Calculated properties

With DFT (r2SCAN), we obtain for HfTi₂NiSi₄ [Pm, no. 6] (+0.75% biaxial strain in the (100) plane) a computed band gap of 0.0 eV.
Calculations on Ru₂Co₄InAl [R3̄m, no. 166] (on the lattice of Fe2Co4InAl) with DFT-PBE yield a computed band gap of 0.0 eV.
Experimentally, SbSBr (Pnma) has a band gap of 2.22 eV (SbSI type). Calculations on SbSBr [Pnma] with HSE06@PBE yield a computed band gap of 2.3 eV.
Calculations on a two-dimensional (2D) nanosheet of ordered PbS₀.₅Se₀.₅ with AM05 yield a computed band gap of 1.4 eV.
With vdW-DF, we obtain for PbSnAs₂ [R3m, no. 160] (on the lattice of PbGeAs2) a computed band gap of 0.0 eV.
In experiments on AlN (phase not stated), the band gap is 6.0 eV (gate dielectric). With DFT-PBEsol, we obtain for AlN [P63/mmc] (started as NiAs type) a computed band gap of 4.8 eV.
In experiments on Si0.5Ge0.5 (alloy, amorphous), the optical gap is 1.43 eV (film, hydrogenated a-Si,Ge:H, about 50 at.% Ge, magnetron sputtered, Tauc plot). Calculations on SiGe [P3m1] (+1% biaxial strain in the (10-10) plane) with GFN1-xTB (tight binding) yield a computed band gap of 0.2 eV.
Calculations on CuAu-I Ga₀.₅Al₀.₅As with GW (G₀W₀@PBE) yield a computed band gap of 1.4 eV.
Measurements on Te (P3121) find a band gap of 0.33 eV. Calculations on trigonal tellurium [P3₁21, no. 152] with GW (G₀W₀@PBEsol) yield a computed band gap of 0.4 eV.
Calculations on In₂GaAs₃ [P3m1, no. 156] with hybrid DFT (HSE06) yield a computed band gap of 0.3 eV.
Calculations on cubic perovskite RbZnF3 [Pm-3m] (+1% biaxial strain in the (111) plane) with HSE06@PBE yield a computed band gap of 6.0 eV.
Calculations on ordered Hg₀.₅Cd₀.₅Se [P3m1, no. 156] with hybrid DFT (HSE06) yield a computed band gap of 0.6 eV.
Calculations on BaSrZrPbO₆ [Pmm2, no. 25] with HSE03 yield a computed band gap of 2.5 eV.
As measured, KBr (NaCl structure, Fm-3m) at ambient pressure has a band gap of 7.5 eV (approximate value). With DFT-PBEsol, we obtain for CsCl-type potassium bromide (at 4 GPa) a computed band gap of 4.5 eV.
With revPBE, we obtain for fluorite-type PtSn₂ a computed band gap of 0.0 eV.
Calculations on Ta3VO10 [Amm2] with DFT (r2SCAN) yield a computed band gap of 2.2 eV.